Computed values

When ordered CdTe0.5Se0.5 (#115) is calculated with PBE+U+D3(BJ), the volume is 31.5 Å³/atom. When tungsten digermanide (#139) is calculated with SevenNet-0 (machine-learned potential), the volume is 15.5 Å³/atom. When Zn2Ti3O8 (#166) is calculated with MACE-MPA-0 (machine-learned potential), the volume is 11.6 Å³/atom. When BaFeO3 (#221) is calculated with MACE-MPA-0 (machine-learned potential), the volume is 13.1 Å³/atom. Measurements on BaFeO3 (R3m) find a volume of 13.08 Å³/atom (293 K, diffraction).